First-principles data

HSE run on tetragonal ZnHgC4N4Se4 (#82) (remark: doubtful: it relaxed to a cell whose proportions differ from the given one's by over 8%) finished: calculated widest band gap in the vicinity of the Fermi level = 3.553 eV, calculated E_LUMO − E_HOMO = 3.553 eV
optB86b-vdW run on tetragonal GaInLi2Te4 (#82), neutral Ga_Li center (site 2 of 2), supercell of 40 atoms finished: calculated widest band gap in the vicinity of the Fermi level = 0.761 eV, calculated E_LUMO − E_HOMO = 0.636 eV
r2SCANh run on rock-salt ZnO (#225), vanadium substitutional on Zn, dopant: V, 6.25% finished: calculated widest band gap in the vicinity of the Fermi level = 2.177 eV, net spin magnetization integrated over the cell = 2.997 μB, largest local spin magnetic moment μ_spin = 2.573 μB [measured: undoped ZnO (P63mc): band gap = 3.37 eV (300 K)]
HSE run on monoclinic SrGeBr4 (#5), Li_Ge center, sublattice concentration 1/6 finished: calculated widest band gap in the vicinity of the Fermi level = 2.753 eV, calculated E_LUMO − E_HOMO = 0.818 eV, net spin magnetization integrated over the cell = 1 μB, largest local spin magnetic moment μ_spin = 0.235 μB
HSE run on rhombohedral Al2Bi2SrO7 (#155) finished: calculated widest band gap in the vicinity of the Fermi level = 4.618 eV, calculated E_LUMO − E_HOMO = 4.618 eV
r²SCAN run on triclinic Ag3PO4 (#2), Pb_Ag center (4-fold site), sublattice concentration 1/12 finished: calculated widest band gap in the vicinity of the Fermi level = 0.470 eV, calculated E_LUMO − E_HOMO = 0.000 eV
HSE run on ilmenite-type ZnSnO3 (R-3) finished: calculated widest band gap in the vicinity of the Fermi level = 3.424 eV, calculated E_LUMO − E_HOMO = 3.424 eV [measured: band gap = 3.7 eV (powder, optical absorption)]
HISS run on Cu2ZnGeTe4 (I-4), Nb substituting for Ge, 1 in 4 finished: calculated widest band gap in the vicinity of the Fermi level = 0.809 eV, calculated E_LUMO − E_HOMO = 0.809 eV, net spin magnetization integrated over the cell = 1 μB, largest local spin magnetic moment μ_spin = 0.879 μB
evGW0@r2SCAN run on FeSeS (P21/c) finished: calculated widest band gap in the vicinity of the Fermi level = 1.426 eV, calculated E_LUMO − E_HOMO = 1.426 eV
HSE run on ceria (CeO2) (Fm-3m), C substituting for O, 2.5% C (remark: doubtful) finished: calculated widest band gap in the vicinity of the Fermi level = 1.504 eV [measured: undoped CeO2 (Fm-3m): band gap = 3.2 eV (approximate value)]
DD-RSH-CAM run on tetragonal YSeF (#129) finished: calculated widest band gap in the vicinity of the Fermi level = 2.258 eV, calculated E_LUMO − E_HOMO = 2.258 eV
WC run on monoclinic Al4SrO7 (#15), Ca_Sr center, sublattice concentration 1/4 finished: calculated widest band gap in the vicinity of the Fermi level = 3.891 eV, calculated E_LUMO − E_HOMO = 3.891 eV [measured: Al4SrO7 (C2/c): optical gap = 5.11 eV (powder, doped with 15% Dy3+, combustion synthesis, UV absorption)]
HSE run on lithium niobite (NbLiO2), Ta_Li center, sublattice concentration 1/8 finished: calculated widest band gap in the vicinity of the Fermi level = 1.338 eV, calculated E_LUMO − E_HOMO = 0.000 eV
GGA-PBEsol run on In3Ga3Al2P8 (Pmm2), Si substituting for P (next to 1 Al, 1 Ga and 2 In), 1 in 16 finished: calculated widest band gap in the vicinity of the Fermi level = 0.870 eV, calculated E_LUMO − E_HOMO = 0.000 eV
HSE run on orthorhombic Ga3InPAs3 (#25), neutral Va_Ga center (next to 4 As), supercell of 32 atoms finished: calculated widest band gap in the vicinity of the Fermi level = 0.839 eV, calculated E_LUMO − E_HOMO = 0.000 eV
HSE run on monoclinic Al4Ga3BN8 (#8), neutral Ga_Al center (site 2 of 3), supercell of 32 atoms finished: calculated widest band gap in the vicinity of the Fermi level = 4.176 eV, calculated E_LUMO − E_HOMO = 4.176 eV
r²SCAN run on pseudolyonsite (V2Cu3O8) (remark: not the ground state) finished: calculated widest band gap in the vicinity of the Fermi level = 0.654 eV, calculated E_LUMO − E_HOMO = 0.653 eV [measured: V2Cu3O8 (P-1): band gap = 2.18 eV (powder, diffuse reflectance)]
DD-r2SCANH run on trigonal SnPb5S5Se (#156) finished: calculated widest band gap in the vicinity of the Fermi level = 0.731 eV, calculated E_LUMO − E_HOMO = 0.731 eV
HSE run on monoclinic Al5In3N8 (#8), Mg_Al center (site 4 of 5), sublattice concentration 1/10 finished: calculated widest band gap in the vicinity of the Fermi level = 2.275 eV, calculated E_LUMO − E_HOMO = 0.000 eV, largest local spin magnetic moment μ_spin = 0.150 μB
HSE run on ZrS2, Cl_S center in a sheet, sublattice concentration 1/24 finished: calculated widest band gap in the vicinity of the Fermi level = 1.969 eV, calculated E_LUMO − E_HOMO = 0.000 eV
DD-r2SCANH run on cubic NiCdCs2F6 (#225) (remark: not the ground state) finished: calculated widest band gap in the vicinity of the Fermi level = 7.982 eV, calculated E_LUMO − E_HOMO = 7.982 eV, largest local spin magnetic moment μ_spin = 1.851 μB
revPBE0 run on K2NiF4-type ZrBa2O4, Ag_Zr center, sublattice concentration 1/5 finished: calculated widest band gap in the vicinity of the Fermi level = 2.769 eV, calculated E_LUMO − E_HOMO = 2.538 eV, net spin magnetization integrated over the cell = 1 μB, largest local spin magnetic moment μ_spin = 0.382 μB
HSE run on orthorhombic WBa2O5 (#62), Mo_W center, sublattice concentration 1/4 finished: calculated widest band gap in the vicinity of the Fermi level = 3.780 eV, calculated E_LUMO − E_HOMO = 3.780 eV [measured: undoped WBa2O5 (Pnma): band gap = 3.9 eV (powder, UV-vis diffuse reflectance)]
HSE run on triclinic PtCuF6 (#2), Sb_Cu center (site 1 of 2), sublattice concentration 1/6 (remark: doubtful) finished: calculated widest band gap in the vicinity of the Fermi level = 2.955 eV
r²SCAN run on orthorhombic AgNO3 (#18) finished: calculated widest band gap in the vicinity of the Fermi level = 2.502 eV, calculated E_LUMO − E_HOMO = 2.502 eV
DD-PBE0 run on monoclinic Ga4CaO7 (#15), Cu_Ga center (site 2 of 2), sublattice concentration 1/8 finished: calculated widest band gap in the vicinity of the Fermi level = 3.674 eV, calculated E_LUMO − E_HOMO = 3.674 eV, net spin magnetization integrated over the cell = 2 μB, largest local spin magnetic moment μ_spin = 1.098 μB
HSE run on monoclinic Ba2SiS4 (#11), neutral Va_Ba center (8-fold site), supercell of 28 atoms (remark: doubtful: the moment doesn't fit the electron count, so bands are partly filled on this k-mesh) finished: calculated widest band gap in the vicinity of the Fermi level = 3.583 eV, calculated E_LUMO − E_HOMO = 0.000 eV, net spin magnetization integrated over the cell = 1 μB, largest local spin magnetic moment μ_spin = 0.224 μB
HSE run on monoclinic Zn2HgSeTe2 (#6), neutral H_i center, supercell of 24 atoms finished: calculated widest band gap in the vicinity of the Fermi level = 0.727 eV, calculated E_LUMO − E_HOMO = 0.000 eV
HSE run on tetragonal SnMg2SiN4 (#121), Ge_Si center, sublattice concentration 1/5 finished: calculated widest band gap in the vicinity of the Fermi level = 2.634 eV, calculated E_LUMO − E_HOMO = 2.634 eV
r2SCANh+SOC run on monoclinic In2HgSe2Te2 (#5) finished: calculated widest band gap in the vicinity of the Fermi level = 1.224 eV, calculated E_LUMO − E_HOMO = 1.224 eV
DFT-LDA run on trigonal Al4Ga3InSe8 (#156) finished: calculated widest band gap in the vicinity of the Fermi level = 0.769 eV, calculated E_LUMO − E_HOMO = 0.769 eV
HSE run on GdH2O2Cl (P21/m) finished: calculated widest band gap in the vicinity of the Fermi level = 6.126 eV, calculated E_LUMO − E_HOMO = 6.126 eV, largest local spin magnetic moment μ_spin = 6.851 μB